Calculated properties

crystal	symmetry	case	functional	remark	result	observed
Mg3Zn4S2Se5	R3m	neutral Zn vacancy (site 1 of 4), 42-atom supercell, referenced to the pure elements	PBEsol	doubtful	formation energy 3.49 eV	-
LaZnSbS	R-3m	Sc substituting for La, 1 in 8	AM05	doubtful: it includes the strain energy of another functional's geometry	substitution energy 1.15 eV	-
Ac4CoCl5	Immm	(100) slab, slab thickness = 4.0 Å	HSE06	doubtful: this k-mesh is coarse for a metal	electron affinity 2.47 eV	-
Mg3PtPd	Cmcm	-	HSE06	-	calculated band gap 0.00 eV	-
SrMgPt2Zn	I-4m2	substitutional La on the Sr site, 1 of 5 replaced	r2SCAN	-	lattice constant a 4.162 Å; lattice constant c 11.78 Å; mean distance from the doped site to its 16 nearest neighbours 3.408 Å; change in volume per atom -0.298 %	-
Sr2Ni5PdSn	Cm	-	HSE06	-	volume 17.5 Å³/atom	-
FeTeO3F	P2_1/c	neutral Cu interstitial, periodic cell with 48 atoms	r2SCAN	not the ground state	largest shift of a host atom 0.308 Å	-
SrMgTiPt2	I-4m2	(100) slab, slab thickness = 8.5 Å	r2SCAN	-	surface energy 1.21 J/m2	-
Sr3Pd2As3	Cmcm	-	PBEsol	-	elastic Debye temperature 264.5 K	-
AlTiSiN	P63mc	(10-10) surface, 7.4 Å film	SOGGA	doubtful: it includes the strain energy of another functional's geometry	surface energy 1.65 J/m2	-
Sc4ZrRh	C2/m	(110) surface, 12.6 Å film	BEEF-vdW	doubtful: it includes the strain energy of another functional's geometry	surface energy 1.52 J/m2	-
L1₂-ordered Pt3Ag	-	substitutional Sr on the Ag site, 1 of 8 replaced	r2SCAN	-	lattice constant a 3.997 Å; mean distance from the doped site to its 12 nearest neighbours 2.896 Å; change in volume per atom 2.129 %	-
Al3GaPSb3	Pm	-	LDA	doubtful: it includes the strain energy of another functional's geometry	energy of mixing from Ga4PSb3 and Al4PSb3 in the R3m structure 14.97 meV/atom	-
Si4CGe3	I-42m	substitutional P on the C site, 1 of 8 replaced	PBEsol	doubtful	substitution energy -0.63 eV	-
A15 Ti3Pt	-	substitutional Pb on the Ti site, 1 of 24 replaced	OFR2	doubtful: it includes the strain energy of another functional's geometry	substitution energy 1.14 eV	-
HfZrCTe	P63mc	neutral C interstitial, 32-atom cell, from the pure elements	PET-OMat-S (machine-learned potential)	-	formation energy 1.72 eV	-
Nb5Sn	Cmmm	-	MACE-MPA-0 (machine-learned potential)	-	formation energy -0.09 eV/atom	-
PtPd3In4	R3	neutral Pd interstitial, 32-atom cell	vdW-DF	-	density of states within about 0.4 eV of the Fermi level 0.292 states/eV per atom	-
Zr2Se	P63/mmc	(11-20) surface, 6.9 Å film	PBEsol	-	work function 3.59 eV	-
NaAlSe2	I-42d	(110) surface, 7.0 Å film	r2SCAN	-	surface energy 0.48 J/m2	-
Ba2Pt3	Cmce	(110) slab, slab thickness = 4.9 Å	PBEsol	-	ionization energy 3.21 eV	-
Ba2SrGa	P4/mmm	(110) slab, slab thickness = 5.8 Å	r2SCAN	-	density of states within about 0.2 eV of the Fermi level 1.063 states/eV per atom	-
Sr2ZnO2I2	-	sheet	MS-PBEl	-	electron affinity 3.36 eV	-
LaAgO	P4/nmm	(100) slab, slab thickness = 10.0 Å	r2SCAN	-	electron affinity 2.28 eV	-
Sr3ZnIn	Cmcm	(001) slab, slab thickness = 8.5 Å	HSE06	-	work function 2.95 eV	-
Ba3V2O8	R-3m	-	PET-OMAD-S+D3(BJ) (machine-learned potential)	-	volume 15.1 Å³/atom	volume 15.88 Å³/atom (diffraction)
Ba2CaB2Se3S3	P1	-	PBEsol	-	energy of mixing from Ba2CaB2S6 and Ba2CaB2Se6 in the C2/m structure 3.519 meV/atom	-
Ga5P2Sb3	Imm2	-	PBEsol	-	bulk modulus 62 GPa	-
IrZnGa	P-62m	-	r2SCAN	-	lattice constant a 7.109 Å; lattice constant c 2.992 Å	-
Hf2PdAl3	P6_3/mmc	-	HSE06	-	density of states within about 0.4 eV of the Fermi level 0.600 states/eV per atom	-
Bi2Si3O9	P6_3/m	substitutional vanadium on the Bi site, 1 of 4 replaced	HSE06	-	calculated gap between filled and empty levels 3.183 eV; net spin moment of the cell 2 μB; largest spin moment on one atom 1.864 μB	-
Mo2STe3	Pmn21	sheet, 2 layers	HSE06	doubtful	ionization energy 4.62 eV	-